Calculated properties

SCAN gives BaZrO$_3$ (space group I4/mcm, No. 140) a calculated smallest direct gap of 3.674 eV. When BaZrO3 (cubic perovskite, Pm-3m) is measured, the smallest direct gap is 4.86 eV (UV-visible transmittance).